Simulation summary

GLLB-SC predicts that trigonal ScIn2GaN4 [P3m1, no. 156] (biaxially strained by -2.4% in the (0001) plane) has a calculated Eg of 1.71 eV.
LDA gives monoclinic GeSiN2O [P2_1, no. 4] (biaxially strained by +2% in the (100) plane) a calculated Eg of 3.69 eV.
HSE06 predicts that NaCu7O4 [C2/m] has a calculated Eg of 2.37 eV.
HSE06 predicts that Cs2LiSbBr6 [Amm2] (+0.75% shear strain between [001] and [100]) has a calculated Eg of 0.93 eV.
HSE06@PBE predicts that rhombohedral Li2TaNbSe6 [R3, no. 146] has a calculated Eg of 1.44 eV.
LDA predicts that orthorhombic CaPdO2 [Imma, no. 74] (in the PbPdO2 lattice) has a calculated Eg of 0.26 eV.
LDA+SOC gives hexagonal zinc silicon nitride [P-6m2, no. 187] a calculated Eg of 0.00 eV.
PBEsol gives monoclinic CdMnTe2 [Cm, no. 8] (uniaxial [100] strain of -1.5%) a calculated Eg of 0.90 eV. As measured, unstrained CdMnTe2 (alloy, F-43m) has a band gap of 2.1 eV (293 K, optical absorption edge).